monoclinic mercuric tungstate (C2/c) by r2SCAN+rVV10 → volume per atom 13 Å^3/atom; vs measured: volume 13.47 Å³/atom (295 K, diffraction)
tetragonal Ga$_{2}$Cu$_{2}$Ca(112) (I4/mmm) by the study of adsorption in HSE06 (starting from r2SCAN's structures) → HSE06-calculated sulfur adsorption energy ΔE_S -1.494 eV
hexagonal La$_{4}$S$_{3}$I (P6$_{3}$/mmc) by r²SCAN → calculated band-gap energy 0.0 eV
cubic ZrMg$_{6}$S$_{8}$ (Fm$\bar{3}$m) by r²SCAN → magnetic moment 0.0 μB per atom
Ag2HgGeSe4 (I-4) by HSE06+D3 → calculated smallest valence-to-conduction band separation at the same k-point 0.90 eV, calculated band gap including spin-orbit coupling 0.80 eV, calculated density 6.55 g/cm³, formation energy with respect to competing phases 15 meV atom⁻¹
tetragonal SnAl$_{2}$Te (P$\bar{4}$m2) by HSE → calculated band-gap energy 1.0 eV
Sr8Al7 (P213) by r²SCAN → formation enthalpy -0.2 eV/atom
monoclinic AlMo$_{4}$V$_{5}$ (C2/m) by r2SCAN+rVV10 → formation enthalpy -0.1 eV/atom
tetragonal SnIn$_{2}$ZnSb$_{4}$(213) (I$\bar{4}$2m) by r2SCAN+rVV10 (remark: may be polar) → surface energy per unit area 0.7 J/m²
hexagonal Zr$_{2}$Te (P6$_{3}$/mmc) by r²SCAN → incompressibility 96 GPa
hexagonal MgHoGe (P$\bar{6}$2m) by r²SCAN → calculated density 6.70 g/cm³, formation energy with respect to competing phases 84 meV atom⁻¹, N(E$_{F}$) 0.37 per eV per atom
Fe3Pt2 (I4/mmm), neutral Fe vacancy by r²SCAN → total magnetic moment change ΔM upon vacancy formation -3.25 Bohr magnetons
Mn3WO6 (R-3), (01-12) surface by r2SCAN+U → E$_{vac}$ − E$_{VBM}$ 4.7 eV
orthorhombic SnCaSr(100) (Pnma) by r²SCAN → E$_{vac}$ − E$_{VBM}$ 2.4 eV
CaMnF6 (R-3) by r2SCAN+U → formation enthalpy -3.2 eV/atom
hexagonal GaTi$_{3}$C$_{2}$ (P6$_{3}$/mmc) by r²SCAN → incompressibility 172 GPa
triclinic Mo$_{7}$CuBa$_{24}$O$_{48}$ (P1) by r²SCAN (remark: the magnetic order is undecided) → magnetic moment 0.0 μB per atom
CuNbO3F (P-1) by r2SCAN+U → shear modulus G 51 GPa, tensile modulus 131 GPa
hexagonal dizirconium silicide (P$\bar{6}$2m) by HSE → calculated band-gap energy 0.0 eV; vs measured: Zr2Si (tetragonal, I4/mcm): band gap 0 eV (metallic, no gap)
monoclinic Ti$_{18}$Si$_{36}$As (Cm), spin polarization neglected by r²SCAN → formation enthalpy -0.4 eV/atom
Y3HgSe2 (Immm) by r2SCAN+rVV10 → incompressibility 75 GPa
monoclinic Bi$_{4}$Hg$_{3}$Sb$_{2}$ (C2/c) by r²SCAN → volume per atom 33 Å^3/atom
hexagonal InLu$_{3}$ (P6$_{3}$/mmc) by r²SCAN → shear modulus G 35 GPa, tensile modulus 87 GPa
monoclinic ReBe$_{35}$O$_{36}$ (Cm) by r²SCAN (remark: the magnetic order is undecided) → magnetic moment 0.0 μB per atom
orthorhombic MgTe$_{2}$O$_{5}$ (Pbcn) by r²SCAN → calculated density 5.11 g/cm³, formation energy with respect to competing phases 10 meV atom⁻¹, cohesive energy E$_{c}$ 4.16 eV/atom
Ag3BeTe4 (I-42m) by r²SCAN → magnetic moment 0.0 μB per atom
SrAu2 (Imma), neutral Sr vacancy, Sr-rich by DFT-LDA → energy of formation 3.5 eV
orthorhombic Os$_{2}$ThSiC(110) (Cmcm) by r2SCAN+rVV10 → surface energy per unit area 2.5 J/m²
Hf8GeTe7Se32 (C2/m) by vdW-DF-cx → formation enthalpy -0.7 eV/atom
MgGaO(BO3) (Pnma) by HSE → calculated smallest valence-to-conduction band separation at the same k-point 5.31 eV, calculated band gap including spin-orbit coupling 5.29 eV
rhombohedral InBi$_{3}$Se$_{6}$ (R3m) by r²SCAN → high-frequency dielectric constant ε$_{∞}$ (r2SCAN) 13.88
tetragonal Hf$_{3}$GeO$_{8}$ (I$\bar{4}$2m), $\mathrm{Zn_{i}}$ by r2SCAN, against HSE06's band edges → donor depth below E$_{c}$ 1.78 eV, E$_{A}$ − E$_{V}$ 4.62 eV, depth of the defect's deepest level from the nearer band edge 1.78 eV